First-principles data

GW (G0W0@r²SCAN) run on monoclinic BiRuSe (space group P21/c), start: r²SCAN finished: calculated band gap = 0.66 eV
r2SCAN meta-GGA run on orthorhombic Cu2SiSe2S (space group Cmc21) finished: calculated band gap = 1.11 eV
r²SCAN+rVV10 run on fcc Sc finished: calculated band gap = 0.00 eV [experiment: Sc (P63/mmc): band gap 0 eV (a metal, no gap)]
DD-r²SCANH run on Ti8O13 (space group R-3) finished: calculated band gap = 0.33 eV
r2SCAN meta-GGA run on monoclinic Pd3AuPb2Bi2 (space group Cm) finished: calculated band gap = 0.00 eV
HSE06 hybrid DFT run on orthorhombic RbY2CuS4 (space group Cmcm) finished: calculated band gap = 1.93 eV
r2SCAN meta-GGA run on tetragonal NaNd4Se5 (space group I4/m) (remark: 4f levels left out) finished: calculated band gap = 0.00 eV
r2SCAN meta-GGA run on orthorhombic Be31FeO32 (space group Fmm2) finished: calculated band gap = 1.44 eV
r2SCAN meta-GGA run on PuNi3-type YIr3 finished: calculated band gap = 0.00 eV [experiment: band gap 0 eV (a metal, no gap)]
HSE06 hybrid DFT run on Ra3Zr2O7 (space group I4/mmm) finished: calculated band gap = 4.69 eV
HSE06 hybrid DFT run on monoclinic Nb2Te2Se (space group C2/m) finished: calculated band gap = 0.00 eV
HSE06 hybrid DFT run on orthorhombic La2Ti3O9 (space group Pmmm) finished: calculated band gap = 3.26 eV
r2SCAN meta-GGA run on monoclinic Hf3CS3 (space group P21/m) finished: calculated band gap = 0.00 eV
r2SCAN meta-GGA run on Rh2SnGe (space group P21) finished: calculated band gap = 0.00 eV
r2SCAN meta-GGA run on TlPdSe (space group Pnma) finished: calculated band gap = 0.00 eV
evGW0 run on tetradymite-type Bi2Te2Se (space group R-3m) finished: calculated band gap = 0.78 eV [experiment: band gap 0.3 eV (n-type)]
r²SCAN+U run on tetragonal CeNiTeO6 (space group P42nm) finished: calculated band gap = 2.06 eV
HSE06 hybrid DFT run on triclinic Ag4SnSe5 (space group P-1) finished: calculated band gap = 0.00 eV
HSE06 hybrid DFT run on orthorhombic Cd2SbI (space group Pna21) finished: calculated band gap = 1.50 eV
r2SCAN meta-GGA run on monoclinic Li3AgZn (space group P21/m) finished: calculated band gap = 0.00 eV
DD-r²SCANH with spin-orbit coupling run on cubic Sr6SnO8 (space group Fm-3m) finished: calculated band gap = 5.36 eV
r²SCAN+U run on rhombohedral Li3Cr3TiO8 (space group R-3m) finished: calculated band gap = 2.68 eV
r²SCAN+U+rVV10 run on hexagonal perovskite BaNiO3 finished: calculated band gap = 1.95 eV
r²SCANh run on tetragonal SrMg4Hg3Si8P16 (space group I-4) finished: calculated band gap = 2.11 eV